First-principles data

| crystal | symmetry | theory | atomic volume [A^3/atom] | observed |
|---|---|---|---|---|
| YFe3Ga2 | P6/mmm, #191 | r²SCAN | 16 | - |
| Cs3Ag2MnBr9 | P-3m1, #164 | r²SCAN+U+rVV10 | 31 | - |
| Sc3V3Ru10B4 | Amm2, #38 | r²SCAN | 13 | - |
| Nd2B5 | C2/c, #15 | r²SCAN | 14 | - |
| Mg2RhIr2Zn5 | P4/mbm, #127 | r²SCAN | 15 | - |
| Sc2H4S | R-3m | r²SCAN | 10 | - |
| Ni2AgIn2 | P4/mbm, #127 | r²SCAN | 16 | - |
| TaSe4At | P-1, #2 | r²SCAN+rVV10 | 29 | - |
| Na4(O2)3 | Cc, #9 | r²SCAN | 12 | - |
| Ca2LaAu2 | P2_1/m, #11 | r²SCAN | 30 | - |
| MnFe5Al4 | Pmm2 | r²SCAN | 13 | - |
| Pd8GeAs2 | C2/m, #12 | r²SCAN | 15 | - |
| Rb2NaHgCl5 | Cmc2_1, #36 | r²SCAN+rVV10 | 29 | - |
| CaGa2TeO6 | C2/c, #15 | r²SCAN | 13 | - |
| Li2Cd3(SeO3)4 | P-1 | r²SCAN | 15 | volume = 14.68 Å³/atom (298 K, diffraction) |
| CuRuTaO6 | P4_2nm, #102 | r²SCAN | 11 | - |